First-principles data

When cubic GaPtLi₂ in F4̄3m is calculated with GGA-PBEsol, the lattice constant a is 5.985 Å, the density is 8.633 g/cm³ and the mean distance to the nearest neighbour is 2.592 Å. Experimentally, it has a = 6.069 Å (diffraction).

When orthorhombic AlGa₂B₂N₅ in Imm2 is calculated with rVV10, the lattice constant a is 2.930 Å, the lattice constant b is 14.62 Å, the lattice constant c is 4.254 Å, the density is 4.704 g/cm³, the mean distance to the nearest neighbour is 1.707 Å and the shortest distance from Ga to its first shell of neighbours is 1.929 Å.

When TiOF in R-3m (+0.5% biaxial strain in the (0001) plane) is calculated with GGA-PBEsol, the lattice constant a is 3.465 Å, the lattice constant c is 17.19 Å, the density is 4.620 g/cm³, the mean distance to the nearest neighbour is 2.087 Å, the shortest distance from O to its first shell of neighbours is 2.015 Å and the longest distance from O to its first shell of neighbours is 2.049 Å. In experiments on unstrained TiOF (rutile, P42/mnm), the density is 4.22 g/cm³ (X-ray density, X-ray cell).

When MgZn4S5 in R3m (+1.5% biaxial strain in the (0001) plane) is calculated with GGA-PBE, the lattice constant a is 3.940 Å, the lattice constant c is 47.27 Å, the density is 3.498 g/cm³, the mean distance to the nearest neighbour is 2.373 Å, the shortest distance from Mg to its first shell of neighbours is 2.428 Å and the longest distance from Mg to its first shell of neighbours is 2.470 Å.

When IrNiSi2 in Pmm2 (+2% biaxial strain in the (001) plane) is calculated with GGA-PBEsol, the lattice constant a is 2.964 Å, the lattice constant b is 3.540 Å, the lattice constant c is 4.864 Å, the density is 9.993 g/cm³, the mean distance to the nearest neighbour is 2.359 Å and the shortest distance from Ni to its first shell of neighbours is 2.297 Å.

We ran GGA-PBE on monoclinic WHfLi₂O₆ in C2 and found that its lattice constant a is 5.120 Å, its lattice constant b is 9.790 Å, its lattice constant c is 5.130 Å, its density is 6.220 g/cm³, its mean distance to the nearest neighbour is 1.979 Å and its β of the conventional cell is 101.4 °.

We ran GGA-PBEsol on monoclinic ordered ZnGe₀.₅Si₀.₅N₂ in P2₁ ((001) plane strained biaxially by -1.5%) and found that its lattice constant a is 5.265 Å, its lattice constant b is 5.026 Å, its lattice constant c is 6.401 Å, its density is 5.638 g/cm³, its mean distance to the nearest neighbour is 1.834 Å and its shortest distance from Ge to its first shell of neighbours is 1.838 Å.

When cubic IrFe₂Ta₃C in Fd3̄m is calculated with GGA-PBE, the lattice constant a is 11.48 Å.

We ran r²SCAN on trigonal Nb₅TaCN₅ in P3m1 and found that its lattice constant a is 3.136 Å, its lattice constant c is 15.29 Å, its density is 9.279 g/cm³ and its mean distance to the nearest neighbour is 2.184 Å.

We ran GGA-PBE on calcite-type VBO₃ (ferromagnetic order) and found that its lattice constant a is 4.631 Å, its lattice constant c is 14.64 Å, its density is 4.020 g/cm³ and its mean distance to the nearest neighbour is 1.514 Å. Experiment gives VBO3 (R-3c) a = 4.573, c = 14.32 Å (diffraction).

When orthorhombic GeF₂ in Pnma is calculated with PBE+D3(BJ), the lattice constant a is 8.424 Å, the lattice constant b is 5.349 Å, the lattice constant c is 4.360 Å, the density is 3.740 g/cm³, the mean distance to the nearest neighbour is 1.903 Å and the shortest distance from Ge to its first shell of neighbours is 1.855 Å. As measured, GeF2 (orthorhombic, P212121) has a density of 3.64 g/cm³ (298 K).

When tetragonal Pd₂SrAs₂ in I4/mmm (at a pressure of 8 GPa) is calculated with LDA, the lattice constant a is 4.211 Å, the lattice constant c is 9.996 Å, the density is 8.439 g/cm³ and the mean distance to the nearest neighbour is 2.598 Å. Experiment gives Pd2SrAs2 (I4/mmm) at ambient pressure a = 4.383, c = 10.179 Å.

We ran GGA-PBE on an ultrathin sheet of BiSbSTe₂ and found that its lattice constant a is 4.252 Å, its mean distance to the nearest neighbour is 2.952 Å and its height between the outermost atoms is 7.226 Å.

When ZnCdSe2 in P3m1 (+2.4% biaxial strain in the (0001) plane) is calculated with GGA-PBE, the lattice constant a is 4.299 Å, the lattice constant c is 13.66 Å, the density is 5.099 g/cm³, the mean distance to the nearest neighbour is 2.564 Å, the shortest distance from Zn to its first shell of neighbours is 2.485 Å and the longest distance from Zn to its first shell of neighbours is 2.584 Å.

We ran GGA-PBE on trigonal ordered In₀.₅Ga₀.₅P₀.₅Sb₀.₅ in P3m1 ((0001) plane strained biaxially by -1.6%) and found that its lattice constant a is 4.205 Å, its lattice constant c is 7.229 Å, its density is 5.059 g/cm³, its mean distance to the nearest neighbour is 2.576 Å, its shortest distance from P to its first shell of neighbours is 2.517 Å and its longest distance from P to its first shell of neighbours is 2.571 Å.

When trigonal V₄CN₃ in P3m1 (at a pressure of 4.5 GPa) is calculated with r²SCAN, the lattice constant a is 3.010 Å, the lattice constant c is 10.81 Å, the density is 5.049 g/cm³, the mean distance to the nearest neighbour is 1.873 Å, the shortest distance from C to its first shell of neighbours is 1.894 Å and the longest distance from C to its first shell of neighbours is 1.920 Å.

When monoclinic ordered TiTa₀.₅Nb₀.₅Si₄ in Cm (-1% axial strain in the [001] direction) is calculated with GGA-PBEsol, the lattice constant a is 7.063 Å, the lattice constant b is 7.179 Å, the lattice constant c is 6.931 Å, the density is 5.803 g/cm³, the mean distance to the nearest neighbour is 2.505 Å and the shortest distance from Si to its first shell of neighbours is 2.413 Å.

When hexagonal W₂TaN₃ in P6̄2c ((0001) plane strained biaxially by -1.2%) is calculated with GGA-PBE, the lattice constant a is 4.963 Å, the lattice constant c is 5.811 Å, the density is 15.83 g/cm³, the mean distance to the nearest neighbour is 2.200 Å, the shortest distance from Ta to its first shell of neighbours is 2.203 Å and the longest distance from Ta to its first shell of neighbours is 2.203 Å.

We ran GGA-PBEsol on monoclinic HfGe₂Si₃N₈ in Cm (+1.6% axial strain in the [001] direction) and found that its lattice constant a is 9.960 Å, its lattice constant b is 5.774 Å, its lattice constant c is 5.881 Å, its density is 6.274 g/cm³, its mean distance to the nearest neighbour is 1.871 Å and its shortest distance from Hf to its first shell of neighbours is 2.066 Å.

When orthorhombic Ag₂Pt₃Ru₅ in Cmmm (-1.5% axial strain in the [100] direction) is calculated with GGA-PBE, the lattice constant a is 3.817 Å, the lattice constant b is 19.51 Å, the lattice constant c is 4.025 Å, the density is 14.47 g/cm³, the mean distance to the nearest neighbour is 2.696 Å and the shortest distance from Pt to its first shell of neighbours is 2.719 Å.

We ran PBE+D3(BJ) on orthorhombic Zn₂SnCdO₄ in Imm2 (at a pressure of 2.5 GPa) and found that its lattice constant a is 5.623 Å, its lattice constant b is 5.669 Å, its lattice constant c is 7.328 Å, its density is 6.054 g/cm³, its mean distance to the nearest neighbour is 2.068 Å and its shortest distance from O to its first shell of neighbours is 2.011 Å.

When tetragonal NbScO₄ in P4̄m2 (at a pressure of 15 GPa) is calculated with GGA-PBE, the lattice constant a is 3.452 Å, the lattice constant c is 5.059 Å, the density is 5.560 g/cm³, the mean distance to the nearest neighbour is 2.001 Å, the shortest distance from Sc to its first shell of neighbours is 2.033 Å and the longest distance from Sc to its first shell of neighbours is 2.033 Å.

We ran GGA-PBEsol on orthorhombic RuSe₂ in Pnnm (-2.4% axial strain in the [010] direction) and found that its lattice constant a is 4.876 Å, its lattice constant b is 5.795 Å, its lattice constant c is 3.763 Å, its density is 8.089 g/cm³, its mean distance to the nearest neighbour is 2.409 Å and its shortest distance from Ru to its first shell of neighbours is 2.409 Å. In the lab, unstrained RuSe2 (pyrite, Pa-3) shows a density of 8.25 g/cm³.

We ran GGA-PBE on CuAu-I ordered In₀.₅Ga₀.₅As and found that its lattice constant a is 4.214 Å, its lattice constant c is 5.996 Å, its density is 5.215 g/cm³ and its mean distance to the nearest neighbour is 2.554 Å.